First-principles data

LaCoSb₂ [P4/nmm] by PBE => bulk modulus 69 GPa
KNaAu2O4 [Amm2] by r²SCAN+rVV10 => shear modulus 23 GPa, Young's modulus 62 GPa
CsCrO₂ [I4̄2d] by r²SCAN+U => net magnetic moment 0.75 μB/atom
Fe₂Ga₉ [I4/mmm], transition: Néel by PBE force theorem => Curie-Weiss temperature by the force theorem 91 K, magnon bandwidth by the force theorem 127 meV, magnon speed by the force theorem 28.3 km/s
elpasolite Cs₂KCrF₆ by r²SCAN+U+rVV10 (remark: the magnetic order is undecided) => largest atomic moment 2.41 μB, magnetisation 0.20 T, lead of parallel spins over the best other order 0.0 meV per magnetic atom
Ba₃Ir₇Zn₄In₄ [Cmmm] by r2SCAN => bulk modulus 110 GPa
BaGa2Se4 [Cccm] by r2SCAN => density 4.78 g/cm³, energy above competing phases -47 meV/atom, cohesive energy 3.83 eV/atom; vs experiment: density = 4.78 g/cm³ (SrAl2Se4 type, directly measured density)
sodium ozonide [Imm2] by HSE06 => volume 13.6 Å³/atom; vs experiment: volume = 13.33 Å³/atom (diffraction)
rock-salt thorium monoarsenide by PBEsol => volume 26.3 Å³/atom; vs experiment: volume = 26.62 Å³/atom (diffraction)
ScNbN₂ [P6₃/mmc] by LDA => volume 10.4 Å³/atom
V2Mo [Fmmm] by r2SCAN => formation energy -0.07 eV/atom
pyrite-type nickel diphosphide by PBE => formation energy -0.41 eV/atom; vs experiment: NiP2 (C2/c): formation enthalpy = -0.578 eV/atom (298 K)
CaCu₂S₂ [P3̄m1] by HSE06 => net magnetic moment 0.00 μB/atom
PbLuCuS₃ [R3m] by r²SCAN+rVV10 => formation energy -1.23 eV/atom
GdMn2GeSi [I4mm] by r2SCAN => bulk modulus 89 GPa
vanadium(V) oxyfluoride [Pmm2] by r²SCAN+D4 => volume 19.8 Å³/atom; vs experiment: VOF3 (P21/c): volume = 13.02 Å³/atom (183 K, diffraction)